First-principles data

Q: What does DFT-PBEsol give for the (010) surface of monoclinic ZrO2 (P21/c) (7.8 Å film) (remark: doubtful: the cell's symmetry or starting geometry may have kept it from a lower structure)?
A: The computed bandgap is 2.13 eV.
As measured, bulk ZrO2 (P21/c) has a band gap of 5.3 eV.

Task: estimate the DFT-PBE result for romarchite (tin(II) oxide).
Answer: computed bandgap 0.00 eV
When SnO (P4/nmm) is measured, the band gap is 0.7 eV (indirect, approximate).

Task: estimate the revPBE result for the (100) surface of Pt2InAs (Pmn21) (7.4 Å film).
Answer: computed bandgap 0.00 eV

Q: What does DFT (LDA) give for a two-dimensional crystal of monoclinic PtSe$_4$Zr (P2/m) (4-layer) (remark: doubtful: the gap is so narrow that the bands may be crossed or inverted)?
A: The computed bandgap is 0.12 eV.

Task: estimate the DFT-PBE result for the (010) surface of Pt4GeSi (C2/m) (8.0 Å film).
Answer: computed bandgap 0.00 eV

Task: estimate the DFT-HSE06 result for trigonal Cd$_2$MgO$_3$ (P3m1).
Answer: computed bandgap 1.61 eV

Q: What does DFT-PBEsol give for quartz (silicon(IV) oxide) (P3$_1$21)?
A: The computed bandgap is 6.14 eV.
Measurements on it find a band gap of 9.0 eV (quartz, approximate).

Task: estimate the DFT-PBE result for a (001)-oriented slab of elemental iron (approximately 10 Å thick, with Ru on the outermost Fe sites).
Answer: computed bandgap 0.00 eV